Formula & Space group & System & Theory & Remark & Volume per atom [Å^3/atom] & measured \\
\hline
delafossite silver indium oxide & - & - & DFT-LDA & - & 14.4 & volume 14.63 Å³/atom (diffraction) \\
Ta5W & P-1 & - & GGA-PBEsol & - & 17.3 & - \\
MnCo$_{4}$Ga$_{3}$ & #166 & - & HISS & doubtful & 13.8 & - \\
ordered SnS$_{0.5}$SeTe$_{0.5}$ & #156 & - & DFT-LDA & - & 24.8 & - \\
PbHgS2 & P3m1 & - & PET-OMAD-S (machine-learned potential) & - & 29.4 & - \\
ordered Si$_{0.5}$Ge$_{0.25}$Sn$_{0.25}$ & #42 & at 1 GPa & r²SCAN & - & 25.0 & - \\
ordered CdS$_{0.25}$Se$_{0.5}$Te$_{0.25}$ & #121 & - & WC & - & 29.1 & - \\
Cu$_{3}$InGa$_{2}$Te$_{6}$ & #8 & - & HSE & - & 28.7 & - \\
chalcopyrite-type zinc germanium diphosphide & - & - & HSE & - & 20.1 & volume 20.05 Å³/atom (diffraction) \\
SrSn2Te3 & C2/m & - & r²SCAN & - & 34.4 & - \\
NaBrF$_{2}$ & #194 & - & r²SCAN & - & 18.1 & - \\
RaNaSF & #129 & - & GGA-PBEsol & - & 23.3 & - \\